Computed values

intermetallic LaBi<sub>2</sub> (space group I4/mmm); r2SCAN+rVV10; V/N: 37.1 Å^3/atom
indium selenide In<sub>3</sub>Se<sub>4</sub> (space group P1); r2SCAN+rVV10; V/N: 27.0 Å^3/atom
InGe<sub>2</sub>O<sub>6</sub> (space group P-31m); r2SCAN+rVV10; V/N: 10.6 Å^3/atom
tantalum rhenium carbide Ta<sub>4</sub>ReC<sub>4</sub> (space group I4/m); r2SCAN; V/N: 11.8 Å^3/atom
calcium gallate (space group Pna2<sub>1</sub>); r2SCANh; V/N: 12.9 Å^3/atom; vs experiment: volume 12.69 Å³/atom (diffraction)
PSe<sub>2</sub> (space group P-3m1); optB86b-vdW; V/N: 21.4 Å^3/atom
zinc indium tin nitride ZnIn<sub>4</sub>SnN<sub>6</sub> (space group P2<sub>1</sub>); r2SCAN+rVV10; V/N: 14.7 Å^3/atom
Na14Ho13F53 (space group P1); r2SCAN0; V/N: 12.8 Å^3/atom